| Compound | Symmetry | System | Functional | Remark | Calculated smallest direct gap [eV] | measured |
|---|---|---|---|---|---|---|
| CsLaNF | No. 160 | ε = +3% along [11-20], all other strain components zero | HSE06@PBE | - | 2.426 | - |
| ZnO | No. 216 | - | GW (G0W0 from PBE) | - | 1.675 | band gap = 3.27 eV (zinc blende) |
| ZrTiO<sub>4</sub> | No. 31 | - | DFT-PBEsol | - | 3.387 | ZrTiO4 (alloy, Pbcn): band gap = 3.65 eV (diffuse reflectance at room temperature) |
| LaTaO4 | I-4m2 | +1% uniaxial strain along [110], other dimensions held | HSE06@PBE | - | 4.763 | - |
| Sr2PtSeO6 | C2/m | - | HSE06@PBE | - | 3.875 | - |
| InGa<sub>3</sub>Sb<sub>4</sub> | No. 160 | - | DFT-r2SCAN | doubtful: the gap is so narrow that the bands may be crossed or inverted | 0.017 | Ga0.75In0.25Sb (alloy, F-43m): band gap = 0.5 eV (polycrystal, 300 K, electrical and optical) |
| matlockite-type BaFCl | - | at 4.5 GPa | WC | - | 5.132 | - |
| Al<sub>2</sub>SeS | No. 31 | [100] axis strained uniaxially by -0.8% | HSE06@PBE | - | 2.500 | - |
| Al4PAs3 | Amm2 | - | PBEsol+D3 | - | 1.319 | - |
| Na3Ag3O2I2 | P-4m2 | - | PBE0 | - | 3.544 | - |
| SnSi<sub>5</sub>C<sub>6</sub> | No. 156 | (0001) plane strained biaxially by +2.4% | HSE06@PBE | - | 3.590 | - |
| Bi2O2Se | I4/mmm | - | DFT (LDA) | - | 1.422 | - |